Calculated properties

Calculations on MnCs2Te2 [Ibam] (-1.5% axial strain in the [010] direction) with DFT (r2SCAN) yield a volume of 44.5 Å³/atom. When unstrained MnCs2Te2 (Ibam) is measured, the volume is 43.20 Å³/atom (diffraction). With MACE-MPA-0 (machine-learned potential), we obtain for Hf2CTa [Imm2] a lowest optical phonon at the zone centre (negative if imaginary) of -108.7 cm⁻¹. With PET-OMat-S (machine-learned potential), we obtain for TaSiC2 [P63mc] (at 12 GPa) a volume of 11.7 Å³/atom. With DFT (PBE), we obtain for Ca3ZnO4 [P-6m2] an electron effective mass of 0.40 m_e. Calculations on TlNaO [P63mc] (+1% biaxial strain parallel to (0001), zero out-of-plane strain) with WC yield a hole mass (harmonic mean over directions) of 1.648 m_e. Calculations on 2H-tungsten diselenide (-3% biaxial strain parallel to (0001), zero out-of-plane strain) with PBE+D3(BJ) yield an energy relative to the unstrained cell of 28.89 meV/atom and a mean in-plane stress, positive in tension of -8.202 GPa. With DFT (r2SCAN), we obtain for MnSnTe3 [R3] a density of states within about 0.2 eV of the Fermi level of 0.469 states/eV per atom, a spin polarisation near the Fermi level of 20.24 % and a largest spin moment on one atom of 4.074 μB. Calculations on ordered Sn0.2Si0.8C [I-4m2] (+0.75% (001) biaxial strain) with DFT (PBE) (remark: doubtful) yield a static dielectric constant of 11.3. Calculations on zinc telluride [P63mc] (-0.75% axial strain in the [11-20] direction) with DFT (PBE) yield a calculated smallest direct gap of 1.350 eV. As measured, unstrained ZnTe (F-43m) has a band gap of 2.26 eV (298 K). Calculations on CrCoF2Cl2 [Cmmm] with DFT (PBEsol) yield a density of states within about 0.2 eV of the Fermi level of 0.739 states/eV per atom, a spin polarisation near the Fermi level of 100 % and a largest spin moment on one atom of 3.171 μB. With PET-OMat-S (machine-learned potential), we obtain for CoSnSb2 [R3m] (remark: without LO-TO splitting) a highest zone-center phonon of 227 cm-1. With DFT (PBEsol), we obtain for SbFeO2F2 [C2/c] (under an applied pressure of 2 GPa) a volume of 12.7 Å³/atom. In the lab, SbFeO2F2 (C2/c) at ambient pressure shows a volume of 13.15 Å³/atom (293 K, diffraction). Calculations on TaTi [Pm-3m] with PET-MAD-S 1.6 (machine-learned potential) yield a volume of 17.5 Å³/atom. Calculations on FeNi [R-3m] (+1.5% (0001) biaxial strain) with DFT (PBEsol) yield a density of states within about 0.2 eV of the Fermi level of 0.914 states/eV per atom, a mean Fermi velocity of 3.398 10⁵ m/s, a spin polarisation near the Fermi level of -57.30 %, a largest spin moment on one atom of 2.457 μB and a mean in-plane stress, positive in tension of 5.854 GPa. In the lab, unstrained FeNi (alloy, Fm-3m) shows an ordered moment of 2.6 μB (for Fe, neutron diffuse scattering). With DFT-LDA, we obtain for ordered Hf0.25Ti0.75Si [Pm] a volume of 14.8 Å³/atom. With DFT (PBE), we obtain for FeLaS3 [R3m] a volume of 20.2 Å³/atom.